Simulation summary

With evGW0@PBEsol, we obtain for B6NP5 (space group Pmm2) a computed bandgap energy of 1.74 eV.

With PBEsol, we obtain for Mo3Al (space group Cmcm) a computed bandgap energy of 0.00 eV. Experimentally, Mo3Al (Pm-3n) has a band gap of 0 eV (a metal, no gap).

Calculations on V6N (space group P-31m) (with the lattice vectors of Ti6N) with r²SCAN yield an electronic DOS in a window of about ±0.2 eV centered on the Fermi energy of 1.562 states/eV per atom.

Calculations on AuGeSb (space group P213) with PET-OMAD-S (machine-learned potential) yield an enthalpy of formation of -0.06 eV atom⁻¹.

With PET-MAD-S 1.6 (machine-learned potential), we obtain for Sc2InN3 (space group Immm) (under biaxial strain of +0.8% in the (010) plane) an average lattice thermal conductivity at 300 K of 13.95 W/(m K) and a directionally averaged lattice thermal conductivity at 300 K without isotope scattering of 13.96 W/(m K).

Calculations on Ni3InAl2 (space group P4/mmm) with PBEsol yield a (ρλ)_ab of 7.796 10⁻¹⁶ Ω m², a (ρλ)_c of 14.87 10⁻¹⁶ Ω m², a VRH Poisson's ratio of 0.309, a longitudinal wave velocity of the polycrystalline aggregate of 5.783 km s⁻¹, a vt (polycrystal) of 3.042 km s⁻¹ and an elastic Debye temperature θD of 433.0 K.

With LAK, we obtain for Au2AgSb2Sn (space group P-4m2) (remark: doubtful: it includes the strain energy of another functional's geometry) an enthalpy of formation of 0.11 eV atom⁻¹.

Calculations on K3F2Br (space group Immm) with LDA yield a computed bandgap energy of 4.28 eV.